First-principles data

| Crystal | Space group | Case | Theory | Remark | Result | observed |
|---|---|---|---|---|---|---|
| InAlAsSb | P3m1 | under uniaxial strain of +1% in the [11-20] direction | DFT-PBEsol | - | volume 28.6 Å³/atom | - |
| Ge<sub>3</sub>Si | C2/m | under biaxial strain of +1.6% in the (100) plane, other dimensions fixed | Tersoff (force field) | - | energy relative to the unstrained cell 6.978 meV/atom; mean in-plane stress, positive in tension 3.079 GPa | - |
| InGaNSb | R3m | under biaxial strain of +2% in the (0001) plane, other dimensions fixed | DFT-PBEsol | - | mean distance to the nearest neighbour 2.201 Å; shortest distance from N to its first shell of neighbours 1.938 Å; longest distance from N to its first shell of neighbours 1.938 Å | - |
| ZrFe<sub>4</sub>Al<sub>8</sub> | I4/mmm | - | DFT-PBE | - | largest spin moment on one atom 1.340 μB | - |
| CuCo<sub>2</sub>CrO<sub>4</sub> | C2/m | under biaxial strain of +1% in the (001) plane | DFT-PBEsol | - | net moment 0.53 μB/atom | - |
| antimony triiodide | - | atomically thin sheet | DFT-r2SCAN | without LO-TO splitting | top optical phonon 179 cm-1 | - |
| C15 TaV2 | Fd-3m | - | AM05 | - | volume 14.7 Å³/atom | volume = 15.29 Å³/atom (diffraction) |
| Co<sub>2</sub>NiSi<sub>6</sub> | I4/mmm | under biaxial strain of +2.4% in the (001) plane | DFT (LDA) | - | density of states within about 0.2 eV of the Fermi level 0.264 states/eV per atom | - |
| Na<sub>2</sub>PtO<sub>2</sub> | Immm | under biaxial strain of +2.4% in the (001) plane, other dimensions fixed | DFT (LDA) | without LO-TO splitting | top optical phonon 555 cm-1 | - |
| Zn<sub>2</sub>STe | P-4m2 | under biaxial strain of -1.5% in the (110) plane | Stillinger-Weber (force field) | - | volume 23.9 Å³/atom | - |
| TaWN | P3m1 | - | DFT-PBEsol | - | energy of formation -0.47 eV/atom | - |
| NaScSn2O6 | C2/m | - | DFT-PBE | - | energy of formation -2.01 eV/atom | - |
| FePtPdNi | Cmmm | +1.5% biaxial strain in the (001) plane | DFT-PBE | - | net moment 1.06 μB/atom | - |
| La3LuO6 | Pm | +1.8% shear strain between [001] and [010] | DFT-PBE | doubtful | mean electron mass 2.62 m_e | - |
| LiBiGe2O6 | P4/mmm | at 3 GPa | PET-OMat-S (machine-learned potential) | - | lowest optical phonon at the zone centre (negative if imaginary) -199.6 cm⁻¹ | - |
| spinel ZnIn2O4 | Fd-3m | - | PET-MAD-S 1.6 (machine-learned potential) | - | bulk modulus 154 GPa | - |